{"compound": "monoclinic ordered Cd0.25Zn0.75S0.75Te0.25", "space_group": "No. 8", "system": "+3% axial strain along [100] at fixed cross-section", "method": "Stillinger-Weber (force field)", "remark": "without LO-TO splitting", "maximum zone-center phonon frequency (no LO-TO splitting) [1/cm]": 424}
{"compound": "MgGeO3 ilmenite", "system": "(10-10)-plane biaxial strain: +3%, cell clamped out of plane", "method": "rigid-ion Morse (force field)", "remark": "without LO-TO splitting", "maximum zone-center phonon frequency (no LO-TO splitting) [1/cm]": 818, "experiment": "unstrained MgGeO3 (R-3): highest zone-centre phonon = 719 cm⁻¹ (powder, 293 K, Raman spectroscopy)"}
{"compound": "monoclinic AlSCl", "space_group": "No. 11", "method": "rVV10", "remark": "without LO-TO splitting", "maximum zone-center phonon frequency (no LO-TO splitting) [1/cm]": 567}
{"compound": "rhombohedral ordered AlP0.875As0.125", "space_group": "No. 160", "method": "DFT (r2SCAN)", "remark": "without LO-TO splitting", "maximum zone-center phonon frequency (no LO-TO splitting) [1/cm]": 490}
{"compound": "monoclinic MgPb5SSe5", "space_group": "No. 10", "system": "+4.5% (001) biaxial strain", "method": "DFT (PBEsol)", "remark": "without LO-TO splitting", "maximum zone-center phonon frequency (no LO-TO splitting) [1/cm]": 195}
{"compound": "trigonal BiAgSeS", "space_group": "No. 156", "system": "same cell size and shape as YAgSeS", "method": "SevenNet-0 (machine-learned potential)", "remark": "without LO-TO splitting", "maximum zone-center phonon frequency (no LO-TO splitting) [1/cm]": 297}
{"compound": "rhombohedral VFeF6", "space_group": "No. 148", "system": "+1% (0001) biaxial strain", "method": "MACE-MPA-0 (machine-learned potential)", "remark": "without LO-TO splitting", "maximum zone-center phonon frequency (no LO-TO splitting) [1/cm]": 507}
{"compound": "WTe3Se8", "space_group": "R-3m", "system": "at 4 GPa", "method": "rev-vdW-DF2", "remark": "without LO-TO splitting", "maximum zone-center phonon frequency (no LO-TO splitting) [1/cm]": 215}
{"compound": "Cd3STe2", "space_group": "Imm2", "system": "-3% biaxial strain in the (001) plane", "method": "Stillinger-Weber (force field)", "remark": "without LO-TO splitting", "maximum zone-center phonon frequency (no LO-TO splitting) [1/cm]": 355}
{"compound": "tetragonal TiAl2Si", "space_group": "No. 119", "method": "DFT (PBEsol)", "remark": "without LO-TO splitting", "maximum zone-center phonon frequency (no LO-TO splitting) [1/cm]": 371}
{"compound": "trigonal CsLiPtF6", "space_group": "No. 149", "method": "SOGGA", "remark": "without LO-TO splitting", "maximum zone-center phonon frequency (no LO-TO splitting) [1/cm]": 586}
{"compound": "cubic FeGa", "space_group": "No. 221", "method": "DFT (r2SCAN)", "remark": "without LO-TO splitting", "maximum zone-center phonon frequency (no LO-TO splitting) [1/cm]": 241}
{"compound": "trigonal In5AlP4Sb2", "space_group": "No. 156", "method": "DFT (r2SCAN)", "remark": "without LO-TO splitting", "maximum zone-center phonon frequency (no LO-TO splitting) [1/cm]": 423}
{"compound": "hexagonal Co4PtNi", "space_group": "No. 191", "system": "P = 12 GPa", "method": "PET-OMat-S (machine-learned potential)", "remark": "without LO-TO splitting", "maximum zone-center phonon frequency (no LO-TO splitting) [1/cm]": 314}
{"compound": "hexagonal Li3P", "space_group": "P63/mmc", "system": "at 3 GPa", "method": "DFT (PBEsol)", "remark": "without LO-TO splitting", "maximum zone-center phonon frequency (no LO-TO splitting) [1/cm]": 525}
{"compound": "BaIn2O4", "space_group": "Fd-3m", "system": "at 6 GPa", "method": "DFT (PBEsol)", "remark": "without LO-TO splitting", "maximum zone-center phonon frequency (no LO-TO splitting) [1/cm]": 613}